DFT results

trigonal Mo2Se3Te (P3m1) (-2.4% biaxial strain in the (0001) plane) was studied in PBE+D2 (remark: doubtful), where its hole effective mass (harmonic mean over directions) equals 1.663 m_e.
Within r²SCAN, AgCu7O4 (P2/m) is found to have a volume of 13.5 Å³ per atom.
tetragonal CdSn3Cu2O6 (P4mm) (-2.25% biaxial strain in the (001) plane) was studied in PBE+D3(BJ), where its strain perpendicular to the (001) plane equals 3.076 %.
trigonal Al2AsSb (P3m1) (-3% biaxial strain in the (0001) plane) was studied in r²SCAN, where its volume equals 24.9 Å³ per atom.
Within SevenNet-0 (machine-learned potential), KLiNb2O6 (R3m) is found to have a formation enthalpy of -2.18 eV atom⁻¹.
Within LDA, monoclinic TaSbO5 (Pm) (+1.6% biaxial strain in the (100) plane, other dimensions held) is found to have a total energy per atom referenced to zero strain of 9.788 meV/atom and a mean in-plane normal stress in the tension-positive convention of 7.543 GPa.
Within Tersoff (force field), rhombohedral GeSi9 (R3m) (+1.6% uniaxial strain along [0001]) is found to have a total energy per atom referenced to zero strain of 2.719 meV/atom and a uniaxial stress (tension positive) of 2.659 GPa.
Within SevenNet-l3i5 (machine-learned potential), body-centered cubic Ag is found to have a volume of 18.2 Å³ per atom. Measurements on Ag (Fm-3m) find a volume of 16.87 Å³/atom (diffraction).
Within MACE-MPA-0 (machine-learned potential), CdZnSn2Sb4 (I-4) is found to have a c44 of 17.91 GPa, an isotropic Poisson ratio (VRH) of 0.359, a longitudinal sound velocity v_l (polycrystalline) of 3.274 km/s, a v_t (polycrystal) of 1.535 km/s and a Debye temperature from elastic wave velocities of 158.7 K.
Within PBE, Zr2Ti2Ge3Si5 (C2) is found to have a DOS within ~0.4 eV of E_F of 0.359 states/eV per atom.
Within PBE, tetragonal Sn2SSe (P4/mmm) (on the lattice of Pb2SSe) is found to have a calculated energy gap of 0.00 eV.
monoclinic CoNiSiO4 (P21/c) was studied in PBE+U, where its highest spin magnetic moment among all atomic sites equals 2.750 Bohr magnetons.
orthorhombic TiNbO4 (Cmmm) (+3% shear strain between [001] and [010]) was studied in LDA, where its DOS within ~0.2 eV of E_F equals 0.562 states/eV per atom.
trigonal PtS2 (P-3m1) was studied in MS2, where its calculated minimum direct band gap equals 0.905 eV.
willemite-II Si3N4 (+2.4% uniaxial strain along [111]) was studied in HSE06@PBE, where its calculated energy gap equals 5.32 eV. In experiments on unstrained Si3N4 (amorphous), the band gap is 5.0 eV (approximate value).
WSTe (R3m) (at 1 GPa) was studied in vdW-DF-cx, where its calculated energy gap equals 0.50 eV.